compound; space group; system; observed; functional; remark; result
TiHg2Se4; I-4; -; -; PET-OMAD-S (machine-learned potential); -; volume per atom 27 Å³ per atom
Hg2STe; P3m1; -; -; PW91; -; volume per atom 32 Å³ per atom
Hf4Al2CN; P-3m1; -; -; PET-OMat-S (machine-learned potential); -; wavenumber of the lowest-lying optical phonon at the Brillouin zone centre (negative if imaginary) 51.38 1/cm
GeHf2N4; P21/m; -; -; LDA; -; mean Hf-site bond distance (CN = 4) 2.041 Å
B2 MnNi; -; -; -; LDA+SOC; -; magnetization M 2.1 μ_B/atom
Li2NiH4; I4/mmm; on the lattice of Li2PdH4; -; PBE; -; "second-order elastic constant C13 -5.69 GPa; second-order elastic constant C33 55.22 GPa; second-order elastic constant C44 3.18 GPa; VRH Poisson's ratio 0.235"
InGaAsSb; P3m1; on the lattice of InGaPSb; -; PBE; -; D(E) averaged from about 0.2 eV below to about 0.2 eV above EF 0.061 states/eV per atom
GeSi4; R3m; +3% [0001] uniaxial strain, lateral dimensions fixed; -; LDA; -; harmonic average of the effective mass of holes over crystal directions 0.185 m0
B1 GaAs; -; -; GaAs (F-43m): highest zone-centre phonon 268.2 cm⁻¹ (far-infrared ellipsometry); PW91; without LO-TO splitting; highest-frequency Γ mode without LO–TO splitting 104 1/cm
GaAgPtMg; F-43m; at 4 GPa; -; revPBE; -; theoretical energy gap 0.0 eV
rock-salt PbTe; Fm-3m; +1% biaxial strain in the (001) plane; unstrained PbTe (rocksalt, Fm-3m): smallest direct gap 0.32 eV (300 K); PBE0; -; theoretical Eg^dir 1.752 eV
SnWO5; Amm2; -; -; PBEsol; -; distance from O to its farthest first-shell neighbor 2.066 Å
ReMoW2S8; P-6m2; [1-100], [0001] shear strain component = +4.5%; -; PBE+D3(BJ); -; "D(E) averaged from about 0.4 eV below to about 0.4 eV above EF 0.256 states/eV per atom; spin polarisation of the electronic states near the Fermi level 13.37 %; maximum spin magnetic moment on a single atom 0.240 Bohr magnetons; strain energy per atom 2.311 meV atom⁻¹; shear stress τ 0.866 GPa"
SMoO6; P4212; -; -; r2SCAN; -; heat of formation -1.1 eV per atom
Zr2Si4C3Ge3; P3m1; -; -; PET-OMAD-S (machine-learned potential); -; volume per atom 17 Å³ per atom
YSc2GaN4; R3m; -; -; r2SCAN; -; theoretical energy gap 0.9 eV
fluorite-type CoSi2; Fm-3m; +2% uniaxial strain along [111]; -; PET-OMat-S (machine-learned potential); -; wavenumber of the lowest-lying optical phonon at the Brillouin zone centre (negative if imaginary) 303.6 1/cm
MnSb2F12; -; sheet, -0.75% uniaxial strain in its plane, at right angles to a shortest lattice vector; -; PBEsol; -; electron affinity 6.2 eV
PbSi9; I-4; -; -; GLLB-SC; -; theoretical energy gap 0.9 eV
MnCoO2; R-3m; -; -; PBE; -; "D(E) averaged from about 0.2 eV below to about 0.2 eV above EF 0.923 states/eV per atom; average vF 0.928 10⁵ m/s; spin polarisation of the electronic states near the Fermi level 100 %; maximum spin magnetic moment on a single atom 4.156 Bohr magnetons"
Sn2NiAg5; Pmm2; at 12 GPa; -; LDA; -; volume per atom 15 Å³ per atom
InSr; Pm-3m; -; -; r²SCAN+D3(BJ); -; volume per atom 33 Å³ per atom
NbLiO3; Cmcm; -; NbLiO3 (R3c): band gap 3.95 eV (optical absorption); SCAN; -; theoretical energy gap 3.6 eV
cubic perovskite TiPbO3; -; -; "a = 3.961 Å (cubic perovskite); TiPbO3 (P4mm): density 7.9 g/cm³ (single crystal)"; PBE; -; "lattice parameter a 3.964 Å; D_calc 8.080 g/cm^3; mean nearest-neighbor separation 2.146 Å"
Nb3Ta2As5; R-3m; -; -; PBEsol; -; heat of formation -0.2 eV per atom
Hf2ZrPb3O9; P4/mmm; at 2.5 GPa; -; LDA; -; volume per atom 14 Å³ per atom
NiMoSi; F-43m; -; -; PBEsol; -; wavenumber of the lowest-lying optical phonon at the Brillouin zone centre (negative if imaginary) 245.4 1/cm
MoSi3C4; P3m1; [11-20], [1-100] shear strain component = +1.5%; -; PBEsol; -; "D(E) averaged from about 0.2 eV below to about 0.2 eV above EF 0.264 states/eV per atom; strain energy per atom 0.792 meV atom⁻¹; shear stress τ 1.696 GPa"
RbScRu2O6; I-42m; -; -; SevenNet-l3i5 (machine-learned potential); without LO-TO splitting; highest-frequency Γ mode without LO–TO splitting 630 1/cm
IF3; Cmc21; -; -; WC; -; electron band mass 3.06 m0
α-quartz GeO2; -; -; band gap 6.6 eV (hexagonal, quartz type); HSE06; -; theoretical Eg^dir 5.138 eV
Ni2LaCaS6; Fm-3m; -; -; PET-OMat-S (machine-learned potential); -; heat of formation -0.9 eV per atom